Simulation summary

formula, symmetry, system, functional, remark, calculated bandgap [eV], measured
BSbO4, I-4, "(100) surface, 12.0 Å film", r2SCAN, -, 2.9, -
rhombohedral LiGaTe₂, "R3m, no. 160", "(112̄0) surface plane, 19.8 Å thick", PBE, -, 0.3, "bulk LiGaTe2 (chalcopyrite, I-42d): band gap = 2.31 eV"
tetragonal HfSnO₄, "P4̄2₁m, no. 113", -, TPSS, -, 2.8, -
α-ZrNI, -, -, PBE0@PBE, -, 3.1, -
monoclinic Sc₂InN₃, "C2/m, no. 12", -, PBE, -, 0.9, -
tetragonal InAl₂As₃, "I4̄m2, no. 119", "(100) surface plane, 8.2 Å thick", HSE06@PBE, -, 1.7, -
monoclinic HfZrSe₄, "P2₁/m, no. 11", -, MS2, -, 0.3, -
L12 Fe₃Ga, -, "(111) surface plane, 6.3 Å thick", r2SCAN, -, 0.0, -
monoclinic Ca₂Mn₃O₈, "C2/m, no. 12", -, HSE06, not the ground state, 3.4, -
hexagonal close-packed Zr, -, "(112̄0) surface plane, 6.5 Å thick", r2SCAN, -, 0.0, "bulk Zr (P63/mmc): band gap = 0 eV (a metal, no gap)"
rock-salt LaAs, -, "(001) surface plane, 9.2 Å thick", r2SCAN, -, 0.2, -
rhombohedral Ga₄AlSb₅, "R3m, no. 160", -, PBE, -, 0.0, "Al0.2Ga0.8Sb (alloy, F-43m): band gap = 0.94 eV (300 K, cast ingot, p-type 8.6e17 to 2.8e18 cm-3, optical)"
Sn₃S₃Te₂Se, -, 2D form, HSE03, -, 0.5, -
ZrN, -, "(101̄0)-oriented film, thickness t ≈ 11 Å", PBEsol, -, 0.0, -
stishovite (SiO₂), "P4₂/mnm, no. 136", -, r2SCAN, -, 6.4, "optical gap = 8.75 eV (single crystal, 290 K, optical absorption threshold)"
CaSi, -, "(001)-oriented film, around 10 angstroms thick, outermost calcium swapped out for strontium", PBE, -, 0.0, -
trigonal ZnCd₂Se₂Te, "P3m1, no. 156", "(112̄0) surface plane, 8.8 Å thick", HSE06@PBE, -, 2.2, -
zinc-blende ZnSe, F-43m, "(110) surface, 8.0 Å film", PBEsol, -, 1.9, "bulk ZnSe (zincblende, F-43m): band gap = 2.7 eV (298 K)"
wurtzite ZnTe, "P6₃mc, no. 186", "(112̄0) surface plane, 4.3 Å thick", HSE06@PBE, -, 3.5, "ZnTe (P63mc): optical gap = 3.13 eV (nanostructure, 1.5 nm, (11-20) face, UV-Vis absorption)"
CdSb-type ZnSb, -, "(010) surface plane, 3.8 Å thick", PBE0@PBE, -, 2.1, "bulk ZnSb (Pbca): band gap = 0.56 eV (298 K, from conductivity slope or optical absorption edge, not stated which)"
rhombohedral Bi₂Se₃, -, "2D form, 1L", HSE06@PBE, -, 1.5, "Bi2Se3 (tetradymite-type, 2 quintuple layers, R-3m): optical gap = 0.8 eV (few layers, film, 2 layers, optical absorption)"
MgCdSSe, P3m1, "(11-20) surface, 6.2 Å film", PBE0@PBE, -, 3.9, -
BiSbSTe2, R3m, "sheet, 1 layer", PBE+D3(BJ), -, 0.9, -
tetragonal Sn₃GeO₄, "I4mm, no. 107", -, HSE06@PBE, -, 0.9, -